Compound & Symmetry & Case & Theory & Atomic volume [A^3/atom] & experiment \\
\hline
hafnium monosilicide & Cmmm & - & DFT (LDA) & 16.6 & HfSi (Pnma): volume 16.97 Å³/atom (diffraction) \\
Zn$_3$STe$_2$ & I4/mmm & - & DFT-PBEsol & 21.0 & - \\
Nb$_2$AsP & Imm2 & +0.75% uniaxial deformation along [001] & DFT-PBEsol & 16.4 & - \\
ZrTi3NbN5 & I4mm & +1.2% biaxial strain in the (001) plane & rev-vdW-DF2 & 10.6 & - \\
GaAlN2 & P3m1 & -1% biaxial strain in the (0001) plane & CHGNet 0.3.0 (machine-learned potential) & 11.0 & - \\
Ta4VN5 & P-6m2 & -0.8% biaxial strain in the (0001) plane & MACE-MPA-0 (machine-learned potential) & 10.4 & - \\
zinc-blende CdSe & F-43m & - & optB88-vdW & 29.6 & CdSe (P63mc): volume 28.05 Å³/atom (diffraction) \\
PdNi$_3$GeSi$_3$ & Pm & under biaxial strain of +2% in the (100) plane & SCAN & 13.1 & - \\